Calculated properties

When monoclinic ordered GaSe0.875S0.125 (Cm) is calculated with PBE+D3(BJ), the unit cell dimension a is 13.02 Å, the b lattice parameter is 7.517 Å, the c-axis length is 8.203 Å, the ρ is 4.901 g/cm3, the average nearest-neighbor distance is 2.444 Å and the ∠(a, c) of the conventional cell is 105.3 deg. We ran LDA on TaNbO5 (Pm) (at 12 GPa) and found that its unit cell dimension a is 3.646 Å, its c-axis length is 6.444 Å and its ρ is 7.326 g/cm3. We ran r²SCAN on tetragonal SnInAg9Au (P4mm) (under uniaxial strain of +2% in the [001] direction) and found that its unit cell dimension a is 4.178 Å, its c-axis length is 12.53 Å, its ρ is 10.64 g/cm3, its average nearest-neighbor distance is 2.931 Å, its shortest bond length from Sn to its first coordination sphere is 2.955 Å and its maximum first-shell bond length around tin is 3.003 Å. We ran PBE+D3(BJ) on rhombohedral ordered InSe0.5S0.5 (R3m) (biaxial ε_∥ = +1.5%, (0001) plane) and found that its unit cell dimension a is 4.019 Å, its c-axis length is 24.22 Å, its ρ is 5.009 g/cm3, its average nearest-neighbor distance is 2.612 Å, its shortest bond length from In to its first coordination sphere is 2.569 Å and its maximum first-shell bond length around indium is 2.798 Å. When GeSb4Te7 (P-3m1) is measured, a = 4.21, c = 23.65 Å (hexagonal) and the density is 6.503 g/cm³ (trigonal, calculated from lattice parameters). We ran rVV10 on hexagonal GeSb4Te7 and found that its unit cell dimension a is 4.378 Å, its c-axis length is 23.95 Å, its ρ is 6.069 g/cm3 and its average nearest-neighbor distance is 3.072 Å. We ran r²SCAN on tetragonal TiZrPb2O6 (I4mm) (biaxial ε_∥ = -0.8%, (001) plane) and found that its unit cell dimension a is 5.647 Å, its ρ is 7.969 g/cm3 and its average nearest-neighbor distance is 2.045 Å. We ran GGA-PBEsol on hexagonal AlGaIn2S6 (P-6m2) (at 2 GPa) and found that its unit cell dimension a is 3.917 Å, its c-axis length is 15.19 Å, its ρ is 4.268 g/cm3, its average nearest-neighbor distance is 2.410 Å, its shortest bond length from S to its first coordination sphere is 2.262 Å and its maximum first-shell bond length around sulfur is 2.637 Å. When Ga2CS (R3m) (-2% uniaxial strain along [0001]) is calculated with GGA-PBE, the unit cell dimension a is 3.520 Å, the c-axis length is 18.27 Å, the ρ is 4.662 g/cm3, the average nearest-neighbor distance is 2.079 Å, the shortest bond length from Ga to its first coordination sphere is 1.953 Å and the maximum first-shell bond length around gallium is 2.062 Å. When CoNiCu (Cm) (-2% uniaxial strain along [010]) is calculated with GGA-PBEsol, the unit cell dimension a is 9.178 Å, the b lattice parameter is 2.410 Å, the c-axis length is 5.970 Å, the ρ is 9.435 g/cm3, the average nearest-neighbor distance is 2.402 Å and the shortest bond length from Co to its first coordination sphere is 2.386 Å. When Mg4SSeTe2 (P-42m) (-1% biaxial strain in the (001) plane) is calculated with GGA-PBEsol, the unit cell dimension a is 6.069 Å, the c-axis length is 6.160 Å, the ρ is 3.392 g/cm3, the average nearest-neighbor distance is 2.568 Å, the shortest bond length from Mg to its first coordination sphere is 2.491 Å and the maximum first-shell bond length around magnesium is 2.748 Å. We ran GGA-PBE on monoclinic Ga4PAsSb2 (Cm) (biaxial ε_∥ = -1%, (001) plane) and found that its unit cell dimension a is 13.71 Å, its b lattice parameter is 4.147 Å, its c-axis length is 7.299 Å, its ρ is 5.101 g/cm3, its average nearest-neighbor distance is 2.481 Å and its shortest bond length from P to its first coordination sphere is 2.390 Å. When AlH3 (α, R-3c) at ambient pressure is measured, a = 4.449, c = 11.804 Å and the density is 1.477 g/cm³. When rhombohedral AlH3 (R-3c) (at 4.5 GPa) is calculated with GGA-PBE, the unit cell dimension a is 4.249 Å, the c-axis length is 11.64 Å, the ρ is 1.643 g/cm3, the average nearest-neighbor distance is 1.704 Å, the shortest bond length from Al to its first coordination sphere is 1.704 Å and the maximum first-shell bond length around aluminum is 1.704 Å. When NbMoCo4 (F-43m) (+1% uniaxial strain along [111]) is calculated with GGA-PBEsol, the unit cell dimension a is 6.591 Å, the ρ is 9.851 g/cm3, the average nearest-neighbor distance is 2.451 Å, the shortest bond length from Nb to its first coordination sphere is 2.719 Å, the maximum first-shell bond length around niobium is 2.855 Å and the avg. transverse strain ε_T is -0.278 %. When rhombohedral Mn2PBr (R3m) (at 1.5 GPa) is calculated with rev-vdW-DF2, the unit cell dimension a is 3.439 Å, the c-axis length is 21.71 Å, the ρ is 4.947 g/cm3, the average nearest-neighbor distance is 2.364 Å, the shortest bond length from P to its first coordination sphere is 2.193 Å and the maximum first-shell bond length around phosphorus is 2.193 Å. When trigonal WSeTe (P-3m1) (biaxial ε_∥ = +2%, (0001) plane) is calculated with r2SCAN+D3(BJ), the unit cell dimension a is 3.483 Å, the c-axis length is 13.50 Å, the ρ is 9.140 g/cm3, the average nearest-neighbor distance is 2.615 Å, the shortest bond length from Te to its first coordination sphere is 2.719 Å and the maximum first-shell bond length around tellurium is 2.719 Å. We ran GGA-PBE on HfZrMo4N6 (P3m1) (-0.8% biaxial strain in the (0001) plane) and found that its unit cell dimension a is 2.905 Å, its c-axis length is 17.42 Å, its ρ is 9.620 g/cm3, its average nearest-neighbor distance is 2.197 Å, its shortest bond length from Mo to its first coordination sphere is 2.166 Å and its maximum first-shell bond length around molybdenum is 2.208 Å. When trigonal MoTa4S8 (P-3m1) (under uniaxial strain of +2.25% in the [0001] direction) is calculated with PBE+D3(BJ), the unit cell dimension a is 3.277 Å, the c-axis length is 24.55 Å, the ρ is 7.830 g/cm3, the average nearest-neighbor distance is 2.465 Å, the shortest bond length from Ta to its first coordination sphere is 2.460 Å and the maximum first-shell bond length around tantalum is 2.477 Å. We ran GGA-PBE on monoclinic ordered Ga0.5Al0.5N (Cm) (biaxial ε_∥ = +1%, (010) plane) and found that its unit cell dimension a is 11.77 Å, its b lattice parameter is 3.156 Å, its c-axis length is 5.545 Å, its ρ is 4.560 g/cm3, its average nearest-neighbor distance is 1.926 Å and its shortest bond length from Ga to its first coordination sphere is 1.961 Å. Measurements on SiO2 (P41212) find a = 4.97, c = 6.92 Å (α cristobalite) and a density of 2.3 g/cm³ (cristobalite, tetragonal). We ran GGA-PBEsol on α-cristobalite SiO2 (P41212) and found that its unit cell dimension a is 5.047 Å, its c-axis length is 7.038 Å, its ρ is 2.226 g/cm3, its average nearest-neighbor distance is 1.620 Å and its shortest Si–X distance (X any atom) is 1.620 Å. When trigonal Sn2Fe6Ti3C (P-3m1) is calculated with GGA-PBEsol, the unit cell dimension a is 4.122 Å, the c-axis length is 9.926 Å, the ρ is 8.279 g/cm3 and the average nearest-neighbor distance is 2.305 Å. When monoclinic ordered Ge0.5Si0.5O2 (P21) (biaxial ε_∥ = +1.5%, (001) plane) is calculated with GGA-PBE, the unit cell dimension a is 5.156 Å, the b lattice parameter is 5.192 Å, the c-axis length is 7.127 Å, the ρ is 2.867 g/cm3, the average nearest-neighbor distance is 1.673 Å and the shortest bond length from Ge to its first coordination sphere is 1.753 Å. We ran GGA-PBE on tetragonal PtSr2TeO6 (I4/m) (at 6 GPa) and found that its unit cell dimension a is 5.675 Å, its c-axis length is 8.293 Å, its ρ is 7.386 g/cm3, its average nearest-neighbor distance is 2.160 Å, its shortest bond length from Sr to its first coordination sphere is 2.583 Å and its maximum first-shell bond length around strontium is 2.837 Å. In the lab, Sn3Y (Pm-3m) shows a = 4.667 Å (experimental value quoted from Kawashima et al.). We ran GGA-PBEsol on AuCu3-type Sn3Y and found that its unit cell dimension a is 4.649 Å, its ρ is 7.357 g/cm3 and its average nearest-neighbor distance is 3.287 Å. We ran r²SCAN on orthorhombic WNb2TaO8 (Cmm2) and found that its unit cell dimension a is 6.960 Å, its b lattice parameter is 6.999 Å, its c-axis length is 5.749 Å, its ρ is 8.046 g/cm3 and its average nearest-neighbor distance is 2.002 Å. In experiments on AuCu3 (Pm-3m), a = 3.747 Å (L1_2, ordered). We ran GGA-PBEsol on L12 AuCu3 and found that its unit cell dimension a is 3.713 Å, its ρ is 12.57 g/cm3 and its average nearest-neighbor distance is 2.626 Å. We ran GGA-PBE on orthorhombic WNbO4 (Cmmm) (biaxial ε_∥ = +1.6%, (001) plane) and found that its unit cell dimension a is 7.147 Å, its b lattice parameter is 7.215 Å, its c-axis length is 2.767 Å, its ρ is 7.932 g/cm3, its average nearest-neighbor distance is 2.032 Å and its shortest bond length from W to its first coordination sphere is 1.995 Å. When orthorhombic Ni2Er4C5 (Pmm2) is calculated with GGA-PBE, the unit cell dimension a is 3.587 Å, the b lattice parameter is 11.53 Å and the c-axis length is 3.671 Å. We ran GGA-PBE on GeSi2N4 (Pm) (-3% uniaxial strain along [001]) and found that its unit cell dimension a is 7.829 Å, its b lattice parameter is 3.006 Å, its c-axis length is 7.607 Å, its ρ is 3.901 g/cm3, its average nearest-neighbor distance is 1.756 Å and its shortest bond length from Si to its first coordination sphere is 1.731 Å. We ran r²SCAN on rhombohedral NbTaTi2N4 (R3m) and found that its unit cell dimension a is 3.043 Å, its c-axis length is 30.34 Å, its ρ is 8.715 g/cm3, its average nearest-neighbor distance is 2.143 Å, its shortest bond length from Ta to its first coordination sphere is 2.173 Å and its maximum first-shell bond length around tantalum is 2.186 Å. We ran PBE+D3(BJ) on AlB5N6 (Amm2) and found that its unit cell dimension a is 6.447 Å, its b lattice parameter is 2.590 Å, its c-axis length is 13.76 Å, its ρ is 2.387 g/cm3 and its average nearest-neighbor distance is 1.475 Å. As measured, Zn2La (Imma) has a = 4.689, b = 7.638, c = 7.593 Å (diffraction, on the paper's own axes). We ran r²SCAN on orthorhombic Zn2La (Imma) (at 4 GPa) and found that its unit cell dimension a is 4.599 Å, its b lattice parameter is 7.647 Å, its c-axis length is 6.950 Å, its ρ is 7.328 g/cm3, its average nearest-neighbor distance is 2.709 Å and its shortest bond length from Zn to its first coordination sphere is 2.514 Å. When CoI2 (P-3m1) at ambient pressure is measured, a = 3.96 Å. When CoI2 (α, P-3m1) at ambient pressure is measured, the density is 5.68 g/cm³. We ran rev-vdW-DF2 on CoI2 (P-3m1) (at 0.5 GPa) and found that its unit cell dimension a is 3.840 Å, its c-axis length is 6.150 Å, its ρ is 6.613 g/cm3, its average nearest-neighbor distance is 2.647 Å, its shortest bond length from Co to its first coordination sphere is 2.647 Å and its maximum first-shell bond length around cobalt is 2.647 Å.